InGaPAs (space group Cm), +3% strain along the [001] axis, no transverse cell relaxation by LAK => computed band gap 0.7 eV
SiSn (space group P-3m1), [11-20] axis strained uniaxially by -1% by evGW@r2SCAN (remark: doubtful) => computed band gap 0.7 eV
HfS2 (space group Pca2_1) by HSE => computed band gap 2.0 eV; vs lab value: HfS2 (P-3m1): band gap 2.06 eV (20 K, transmittance and thermoreflectance)
Ba2GeS3 (space group C2/c), on the lattice of Sr2GeS3 by LDA => computed band gap 1.1 eV
Ge2H2Cl4 (space group P2_1/c) by B3PW91 => computed band gap 5.7 eV
AlSiO3 (space group P-31m), under biaxial strain of +1.5% in the (0001) plane by QSGW => computed band gap 9.0 eV
BaHfBi2O8 (space group C2/m) by GGA-PBEsol => computed band gap 0.4 eV
Na3CrF6 (space group P-31c) by PBE0 => computed band gap 6.9 eV
InTeO3H (space group P-1) by HSE => computed band gap 3.0 eV
Co2Ni2GeSi (space group P4mm) by HSE => computed band gap 0.0 eV
GaB4As3PSb (space group P1), under biaxial strain of +2% in the (100) plane by BLYP => computed band gap 1.2 eV
Sr2CuO2I (space group R-3m), under biaxial strain of -2.4% in the (0001) plane, other dimensions fixed by HSE => computed band gap 4.2 eV